Computed values

compound & symmetry & case & method & remark & computed bandgap [eV] & experimental value \\
\hline
AuInO2 & P63/mmc & - & r²SCAN & - & 0.3 & - \\
Bi2S3 & - & sheet, +1% biaxial strain in its plane & PBE0@PBE & - & 2.2 & - \\
Ba2ZrTiO6 & Fm-3m & - & HSE06 & - & 3.9 & Ba2ZrTiO6 (alloy, Pm-3m): band gap 3.3 eV (diffuse reflectance) \\
HgGaAlO$_4$ & R3m, No. 160 & sheared by +4.5% between the [11-20] and [0001] axes & LDA & doubtful: the cells may differ in a second way, such as a distortion that only some of them made, so their differences needn't come from the stated change & 0.8 & - \\
ordered W$_{0.5}$Mo$_{0.5}$Se$_2$ & - & 2D slab, with the lattice vectors of WMoS$_4$ & HSE06@PBE & - & 1.9 & - \\
Cd$_8$S$_4$Se$_3$Te & P3m1, No. 156 & - & PBE & - & 0.0 & - \\
ordered Hf$_{0.5}$Zr$_{0.5}$Se$_2$ & - & 2D slab, isotropic in-plane strain of +2% & r²SCAN & - & 1.1 & - \\
orthorhombic MgGeN2 & Pna21 & - & HSE06@PBE & - & 3.9 & MgGeN2 (Pna21): band gap 4.28 eV (film, optical transmittance) \\
WCo$_2$Cu & P3m1, No. 156 & - & PW91 & - & 0.0 & - \\
CoCu$_3$ & Cmmm, No. 65 & - & LAK & - & 0.0 & - \\
Fe$_9$NiSn$_2$ & Cmmm, No. 65 & - & PBEsol & - & 0.0 & - \\
IrTe$_2$ & C2/m, No. 12 & biaxial ε$_∥$ = +1%, (001) plane & PW91 & - & 0.0 & unstrained IrTe2 (C2/m): band gap 0 eV (a metal, no gap) \\
Zn2SO4 & P2/c & -0.75% biaxial strain in the (001) plane & PBE0@PBE & - & 4.3 & - \\
In2GaAl2Sb5 & R3m & - & HSEsol & - & 0.6 & - \\
WTiSe$_2$Te$_2$ & P-6m2, No. 187 & - & r2SCAN+rVV10 & - & 0.0 & - \\
Cs$_2$TiCl$_3$Br$_3$ & R3m, No. 160 & P = 3 GPa & PBEsol & - & 1.4 & - \\
hexagonal-diamond Ge & P63/mmc & - & HSE06 & - & 0.3 & - \\
MgZnO2 & R-3m & -1.5% biaxial strain in the (0001) plane & PBE0@PBE & - & 5.3 & MgZnO2 (alloy, P63mc): band gap 4.5 eV (film) \\
ordered Cd$_{0.5}$Zn$_{0.5}$Te & P3m1, No. 156 & - & HSE06@PBE & - & 1.5 & - \\
CsCl-type ScAl & - & - & rev-vdW-DF2 & - & 0.0 & - \\
ReMoS2Te2 & P3m1 & +1% biaxial strain in the (0001) plane & PBE+D3(BJ) & - & 0.0 & - \\
ordered AlP$_{0.5}$Sb$_{0.5}$ & R3m, No. 160 & biaxial ε$_∥$ = -1%, (10-10) plane & HSE06 & - & 1.0 & - \\
CsRbGe2Cl6 & Pm & -0.8% uniaxial strain along [100] & HSE06 & - & 4.6 & - \\
PtWO$_4$ & P2/c, No. 13 & with the lattice vectors of NiWO$_4$ & revPBE & - & 0.0 & - \\